When NdOI (space group P4/nmm) (at a pressure of 8 GPa) is calculated with LDA (VWN), the total magnetic moment per atom is 1.00 μ_B/atom. We ran SCAN on CoCuAl (space group P3m1) and found that its total magnetic moment per atom is 0.51 μ_B/atom. We ran DFT (PBEsol) on L10 FePt (space group P4/mmm) and found that its total magnetic moment per atom is 1.60 μ_B/atom. In experiments on FePt (P4/mmm), the net moment is 1.7 μB/atom. We ran r2SCAN meta-GGA on LiMn5O7F (space group R3m) and found that its total magnetic moment per atom is 1.50 μ_B/atom. When LiV₂O₅ (space group Pmmn) is calculated with PBE+D3(BJ), the total magnetic moment per atom is 0.12 μ_B/atom. We ran r2SCAN meta-GGA on AuCoPO₄ (space group Cmcm) and found that its total magnetic moment per atom is 0.00 μ_B/atom. We ran LAK on MnSe₂ (space group Pnma) and found that its total magnetic moment per atom is 0.00 μ_B/atom. When MnSe2 (P-3m1) is measured, the saturation moment per atom is 1.3 μB (monolayer, film, approximate, MBE-grown on GaSe-seeded GaAs). We ran PBE+U on Fe₂Mn₃V₄O₁₈ (space group P1̄) and found that its total magnetic moment per atom is 0.04 μ_B/atom. When FeAlO₃ (space group R3̄) is calculated with PBE+U, the total magnetic moment per atom is 0.00 μ_B/atom. When FeAlO3 (orthorhombic, Pna21) is measured, the saturation moment per atom is 0.08 μB (powder, approximate, spontaneous magnetization per Fe). We ran MS2 on Cs₆CoZnCl₁₀ (space group I4̄2m) and found that its total magnetic moment per atom is 0.17 μ_B/atom. When PrBi₂O₄I (space group P4/mmm) is calculated with PBE+U, the total magnetic moment per atom is 0.25 μ_B/atom. We ran DFT (PBE) on V5O12 (space group C2) (on the lattice of Nb5O12) and found that its total magnetic moment per atom is 0.06 μ_B/atom.